Simulation summary

Mg4SeTe3 (space group P3m1, No. 156), biaxially strained by -1.5% in the (0001) plane by DFT (LDA) -> V/N 30.1 Å^3/atom
rock-salt yttrium monoselenide by DFT-r2SCAN -> V/N 23.9 Å^3/atom; vs expt.: volume 23.19 Å³/atom (diffraction)
bismuth selenochloride (space group Pnma, No. 62), external pressure of 6 GPa by DFT-PBE -> V/N 25.5 Å^3/atom
zinc-blende silicon carbide, external pressure of 10 GPa by LAK -> V/N 10.0 Å^3/atom; vs expt.: SiC (F-43m) at ambient pressure: volume 10.35 Å³/atom (diffraction)
CuCr2S4 (space group Fd-3m), at 1.5 GPa by DFT-r2SCAN -> V/N 16.7 Å^3/atom; vs expt.: CuCr2S4 (Fd-3m) at ambient pressure: volume 16.86 Å³/atom (diffraction)
SnSi7C8 (space group Cm, No. 8), external pressure of 6 GPa by DFT-r2SCAN -> V/N 10.7 Å^3/atom
InGaBi2 (space group P-4m2, No. 115) by DFT-PBEsol -> V/N 34.8 Å^3/atom
NaSc2AuO4 (space group C2/m, No. 12) by DFT-PBE -> V/N 14.3 Å^3/atom
Li2MgSi2O6 (space group R-3, No. 148) by DFT-PBE -> V/N 10.5 Å^3/atom
BiSbTe3 (space group Cm), Cm order with 41% unlike pairs by PBE+D3(BJ) -> V/N 32.5 Å^3/atom
Ag2BiAsS4 (space group C2/m, No. 12) by DFT-PBEsol -> V/N 19.7 Å^3/atom
ScGaN2 (space group P4/mmm, No. 123), external pressure of 6 GPa by DFT-r2SCAN -> V/N 10.3 Å^3/atom
CuSbOSe (space group R3m), at 8 GPa by DFT-PBEsol -> V/N 16.6 Å^3/atom
Nb7MoN8 (space group Pmm2, No. 25) by DFT-PBEsol -> V/N 10.3 Å^3/atom
TlGaSSe (space group P-6m2, No. 187) by DFT (LDA) -> V/N 24.9 Å^3/atom
Mo7RuN8 (space group P-3m1) by DFT-PBEsol -> V/N 9.8 Å^3/atom
Ag5FCl4 (space group I4/mmm, No. 139), biaxially strained by +1% in the (100) plane by DFT-PBEsol -> V/N 20.5 Å^3/atom
Mg4TeO7 (space group F-43m, No. 216), biaxially strained by -3.6% in the (001) plane by PET-OMat-S (machine-learned potential) -> V/N 13.2 Å^3/atom
YSc2AlN4 (space group Cm, No. 8) by DFT-r2SCAN -> V/N 11.6 Å^3/atom
SnSi3 (space group R3m, No. 160), +1.5% strain applied along the [0001] axis by SCAN -> V/N 23.6 Å^3/atom
SrCaHf2O6 (space group P4/mmm, No. 123), external pressure of 3 GPa by DFT-PBEsol -> V/N 13.3 Å^3/atom
SnHfSi2O8 (space group P2/m, No. 10), Pm-type order, 67% pairs of dissimilar atoms by DFT-PBEsol -> V/N 10.0 Å^3/atom
BaSrZr2O6 (space group Cmcm, No. 63), biaxially strained by +1.6% in the (001) plane by MACE-MPA-0 (machine-learned potential) -> V/N 15.2 Å^3/atom
AlB5P6 (space group Amm2), at 1 GPa by r2SCAN+rVV10 -> V/N 16.8 Å^3/atom